DFT results

compound; space group; system; theory; remark; result; measured
Ca2SnO4; I4/mmm; -; optPBE-vdW; -; mean atomic volume 14 Å³/atom; Ca2SnO4 (Pbam): volume 13.02 Å³/atom (diffraction)
Sn2Zn2Se3Te; Cm; -; HSEsol; -; "theoretical minimum direct energy gap 1.263 eV; hole eff. mass (directional harmonic avg.) 0.618 m_0"; -
CdTiSeO6; P312; -; B3LYP; without LO-TO splitting; highest phonon wavenumber at q = 0 (without LO–TO splitting) 702 1/cm; -
Cu2ZnTiS4; I-42m; -; HSE06; -; theoretical electronic band gap 1.6 eV; -
MgIn2SeS2Te; P1; fixed MgGa2SeS2Te cell; PBEsol; -; theoretical minimum direct energy gap 1.270 eV; -
Al4P3As; P-4m2; +2% isotropic strain within the (001) plane; MACE-MPA-0 (machine-learned potential); -; "E(ε) − E(0) 5.912 meV per atom; ⟨σ_∥⟩ (tension positive) 2.197 GPa"; -
ZnScSe2; R-3m; -; SCAN; -; "near-Fermi-level density of states (DOS, window half-width ≈ 0.2 eV) 0.530 states/eV per atom; ⟨v_F⟩ 3.270 10⁵ m/s"; -
zinc-blende MgSe; F-43m; -2.25% isotropic strain within the (110) plane; PET-MAD-S 1.6 (machine-learned potential); -; "E(ε) − E(0) 6.901 meV per atom; ⟨σ_∥⟩ (tension positive) -1.794 GPa"; -
AgRuAu2; I-4m2; -; HSE06; -; ΔE_f 0.3 eV per atom; -
SrAlO3; Pm-3m; -; r2SCAN; -; "near-Fermi-level density of states (DOS, window half-width ≈ 0.4 eV) 0.722 states/eV per atom; ω_max(Γ) of the simulation cell 715.6 1/cm"; -
MgSc3O; Pm-3m; -; r2SCAN; -; near-Fermi-level density of states (DOS, window half-width ≈ 0.2 eV) 0.520 states/eV per atom; -
SrNbSbO6; P312; -; r2SCAN; doubtful: the cell and its end members may not have kept one structure; ΔE_mix vs. P-31m SrSb2O6 and P-31m SrNb2O6 41.78 meV per atom; -
Mg5ZnTe6; P-31m; +2% uniaxial strain along [0001]; HSE06; -; mean transverse normal strain -0.451 %; -
PtN2O2; R-3m; at 2 GPa; LDA; without LO-TO splitting; highest phonon wavenumber at q = 0 (without LO–TO splitting) 2385 1/cm; -
Ta2Si3C4Ge; I-4m2; -4.5% isotropic strain within the (110) plane; r2SCAN; -; "lattice parameter a 3.331 Å; unit cell dimension c 23.84 Å; mass density 7.154 g/cc; average nearest-neighbor distance 1.982 Å; distance from tantalum to the closest atom in its first coordination shell 2.061 Å; maximum distance from Ta to its first-shell neighbors 2.081 Å"; -
t-LaNbO4; -; -; PBEsol; -; ΔE_f -3.2 eV per atom; -